formula & space group & case & theory & result & expt. \\
\hline
triclinic InHS & P1̄, triclinic & chlorine substituting for sulfur (Cl(S)), 1 out of 8 & r2SCAN+D3(BJ) & cell length a 3.859 Å; unit-cell parameter b 3.871 Å; cell parameter along the c axis 10.48 Å; ⟨d⟩ from the doped site to its 3 NNs 2.743 Å; volumetric strain based on volume per atom 1.345 % & - \\
monoclinic zirconium tetrafluoride (ZrF₄) & P2₁/c, monoclinic & - & HSE06 hybrid DFT & cell length a 5.596 Å; unit-cell parameter b 5.613 Å; cell parameter along the c axis 7.985 Å; calculated density 4.597 g/cm³; ⟨d_NN⟩ 2.066 Å; lattice angle β of the conventional cell 105.6 ° & a = 5.554, b = 5.639, c = 7.973 Å (293 K, X-ray diffraction, on the paper's own axes); ZrF4 (C2/c): density 4.6 g/cm³ (289 K) \\
trigonal SrCaAu₂Sn₂ & P3̄m1, trigonal & - & DFT (PBEsol) & cell length a 4.777 Å; cell parameter along the c axis 7.497 Å; calculated density 8.508 g/cm³; ⟨d_NN⟩ 2.945 Å; shortest interatomic distance d_min 2.760 Å & - \\
orthorhombic Sc₄In₃N₇ & Imm2, orthorhombic & aluminum substituting for indium (Al(In)) (site 3 of 3), 1 out of 6 & r2SCAN meta-GGA & cell length a 3.207 Å; unit-cell parameter b 4.542 Å; cell parameter along the c axis 22.34 Å; ⟨d⟩ from the doped site to its 6 NNs 2.146 Å; volumetric strain based on volume per atom -2.572 % & - \\